formula  space group  method  result  measured
hilgardite-type Sr2B5O9Cl  -  r2SCAN  theoretical smallest direct gap 6.04 eV  -
CaNiOTe  P21/m, #11  r2SCAN  theoretical smallest direct gap 0.75 eV; theoretical band gap in the presence of spin-orbit coupling 0.30 eV  -
alpha-Ca3Al2N4  -  r2SCAN  theoretical smallest direct gap 2.89 eV  -
Ga2(SeO4)3 (gallium selenate)  R-3, #148  r2SCAN  theoretical smallest direct gap 3.64 eV  -
Y2Ti2O5S2 (YTOS)  I4/mmm, #139  r2SCAN  theoretical smallest direct gap 1.14 eV  band gap = 1.9 eV (Ruddlesden-Popper type layered perovskite, tetragonal, powder, UV-vis diffuse reflectance spectroscopy)
AuIrSe2  R-3m, #166  r2SCAN  theoretical smallest direct gap 1.37 eV; theoretical band gap in the presence of spin-orbit coupling 0.80 eV  -
Gd3(SeO3)4F  P63mc, #186  r2SCAN  theoretical smallest direct gap 4.43 eV  -
Ga4SnO7  Pmn21, #31  r2SCAN  theoretical smallest direct gap 3.50 eV; theoretical band gap in the presence of spin-orbit coupling 3.12 eV  -
CaInBr3  Cmcm  r2SCAN+rVV10  theoretical smallest direct gap 3.54 eV  -
NaBa3RuO6  R-3c, #167  r2SCAN  theoretical smallest direct gap 1.66 eV  -
KNaTe  Pnma, #62  r2SCAN+rVV10  theoretical smallest direct gap 2.66 eV; theoretical band gap in the presence of spin-orbit coupling 2.46 eV  -
SrHBr (strontium hydride bromide)  P4/nmm, #129  r2SCAN  theoretical smallest direct gap 4.27 eV  -
Cu2CoO3  Pmmn, #59  r2SCAN+U  theoretical smallest direct gap 1.24 eV  Cu2CoO3 (Pmmn): band gap = 1.34 eV (nanostructure, diffuse reflectance)
CaMoF5  C2/c  r2SCAN+U  theoretical smallest direct gap 3.78 eV  -
ZnAl2Se4 (zinc aluminum selenide)  I-4, #82  r2SCAN  theoretical smallest direct gap 2.87 eV  band gap = 3.52 eV (13 K, optical energy gap)
InGaS3  P61, #169  r2SCAN  theoretical smallest direct gap 2.64 eV  band gap = 2.73 eV (imaging spectroscopic ellipsometry)
La2MgO4  I4/mmm, #139  r2SCAN  theoretical smallest direct gap 2.99 eV  -
Cu2Mg11O13  C2/m, #12  r2SCAN  theoretical smallest direct gap 1.25 eV  -
KCd4P3  R-3m, #166  r2SCAN  theoretical smallest direct gap 0.34 eV  -
CuSeO4 (copper(II) selenate)  Pnma, #62  r2SCAN  theoretical smallest direct gap 1.29 eV  -
BaCrSn2F8  P-1  r2SCAN+U+rVV10  theoretical smallest direct gap 2.69 eV; theoretical band gap in the presence of spin-orbit coupling 2.67 eV  -
ZnVO3  Cmcm, #63  r2SCAN+U  theoretical smallest direct gap 2.34 eV  -
melilite-type Eu2MgSi2O7  -  r2SCAN  theoretical smallest direct gap 0.16 eV  -
PdVF6  P-1, #2  r2SCAN+U  theoretical smallest direct gap 1.37 eV  -